First-principles data

compound, symmetry, system, measured, method, remark, calculated Eg [eV]
Hf₂GeSiO₈, Pmmm, -, -, DFT (PBE), -, 1.40
Ga2AlP3, P3m1, -, -, DFT (PBEsol), -, 1.45
ZnSnO2, Pm, -, -, HSE06 hybrid DFT, -, 2.13
cubic double perovskite strontium chromium rhenium oxide, -, -, "Sr2CrReO6 (Fm-3m): band gap = 0.21 eV (film, optical absorption and electrical transport)", DFT (PBEsol), doubtful, 0.00
Lu₂Ru₃Fe₃Si₄, P2/m, on the lattice of La2Ru3Fe3Si4, -, revPBE+U, -, 0.00
Hf₅ZrN₆, P6̄m2, at 16 GPa, -, LAK, -, 0.00
HfGe₂SiO₈, C2/m, -, -, HSE06 hybrid DFT, -, 4.37
ZrSi₂N₄, Cc, -, -, PBE0@PBE, -, 3.80
CdMgHg₂STe₃, Aem2, -, -, HSE06 hybrid DFT, -, 0.86
GaBP₂, R3m, -1% biaxial strain in the (0001) plane, -, r2SCAN meta-GGA, -, 0.55
Mg4HfTiO8, C2/m, -, -, HSE06+D3(BJ), -, 4.67
zirconium diselenide, P4₂/nmc, at 2 GPa, ZrSe2 (P-3m1) at ambient pressure: band gap = 1.18 eV, DFT (PBE), -, 0.45
HfTiS₄, P2/m, -, -, GW (G₀W₀@PBE), "doubtful: the step to a band edge, which was taken from another method's bands, may not hold here", 1.01
HfAg5, F-43m, at 10 GPa, -, DFT (PBE), -, 0.00
yttrium nitride, P6₃/mmc, -, YN (Fm-3m): band gap = 1.5 eV, GW (G₀W₀@LDA), -, 1.66
TiAl2, Cmmm, +1.2% uniaxial strain along [100], -, WC, -, 0.00